Computed values

Sr2CoH6 [Fm-3m], (111) surface, 12.9 Å film by DFT (PBE) => vacuum work function 1.27 eV
orthorhombic hafnium(IV) silicate(100) surface [Pmn2₁, #31], film 4.5 angstroms in thickness by revPBE => EA 3.12 eV
rhombohedral chromic bromide by DFT (r2SCAN) => largest on-site spin moment 3.046 Bohr magnetons; vs measured: ordered moment 2.74 μB (rhombohedral layered, for Cr, 6 K, neutron powder diffraction)
bcc elemental iron(111) surface [Im3̄m, #229], film 6.4 angstroms in thickness by DFT (PBEsol) => DOS near EF (about ±0.2 eV) 1.199 states/eV per atom, spin polarisation of the electronic states near the Fermi level 13.91 %, largest on-site spin moment 2.793 Bohr magnetons
B1 rubidium bromide(110) surface, film 4.8 angstroms in thickness by DFT (r2SCAN) => EA 1.13 eV
orthorhombic ordered Zr₀.₅Ti₀.₅Si [Pmn2₁, #31] by DFT (PBEsol) => formation enthalpy -0.92 eV atom⁻¹
tetragonal ordered InP₀.₅As₀.₅ [P4̄m2, #115], neutral indium-on-phosphorus antisite, vs. pure elements, 32 atoms/cell by PET-MAD-S 1.6 (machine-learned potential) => E_form 2.42 eV
trigonal ordered Ge₀.₂₅Si₀.₇₅ [P3m1, #156], phosphorus substituting for silicon (site 5 of 9), sublattice concentration 1/27 by DFT (r2SCAN) => substitution energy E_sub 0.54 eV